DFT results

formula, symmetry, method, computed band gap [eV], experiment
Y2O2Te, "I4/mmm, tetragonal", DFT-HSE06, 1.65, -
RbCaBr3, Pnma, DD-r2SCANH with spin-orbit coupling, 7.51, -
AgInI4, R3, DFT-PBE, 2.24, -
Ag2Be6S7, "I-4m2, tetragonal", DFT-PBE, 0.96, -
BaPb2Cl6, "Pnma, orthorhombic", HSEsol, 4.87, -
RhSeCl, P3m1, vdW-DF3-opt2, 1.09, "RhSeCl (P63mc): band gap 1.4 eV (powder, 295 K, transmission EELS onset)"
ReSbO6, R-3, DFT-r2SCAN, 2.17, -
LiAlO2, "P41212, tetragonal", DFT-PBEsol, 4.63, -